formula & symmetry & experiment & theory & remark & formation energy [eV per atom] \\
\hline
MgSiO3 post-perovskite & Cmcm & MgSiO3 (enstatite, Pbca): formation enthalpy = -1545 kJ/mol (298 K) & WC & doubtful: it includes the strain energy of another functional's geometry & -2.77 \\
CoTeO & P4/nmm & - & hybrid DFT (HSE06) & doubtful: it includes the strain energy of another functional's geometry & -0.43 \\
antimony(V) oxide & Cmmm & Sb2O5 (C2/c): formation enthalpy = -971.9 kJ/mol, or -1.439 eV/atom (298 K, Barin thermochemical tables) & SevenNet-0 (machine-learned potential) & - & -1.22 \\
Li5Mg & P-62m & - & DFT (LDA) & doubtful: it includes the strain energy of another functional's geometry & -0.03 \\
ordered Zn0.25Cd0.75S & I-42m & - & AM05 & doubtful: it includes the strain energy of another functional's geometry & -0.61 \\
BaSrPb2Se4 & P2/m & - & DFT (r2SCAN) & - & -1.51 \\
Br5ClGeRb2 & I4mm & - & DFT-PBEsol & - & -1.28 \\
Pd4RhZn5 & P4/mmm & - & DFT (LDA) & doubtful: it includes the strain energy of another functional's geometry & -0.53 \\
MgPd4Sb3Sr2 & P-4m2 & - & DFT (LDA) & doubtful: it includes the strain energy of another functional's geometry & -0.82 \\
Te4V3 & R-3 & - & PET-OMat-S (machine-learned potential) & - & -0.32 \\
AsIn8P3Pb2 & Pm & - & DFT-PBEsol & - & -0.04 \\
Fe3Mn3NiPd & Cmcm & - & DFT-PBEsol & - & 0.13 \\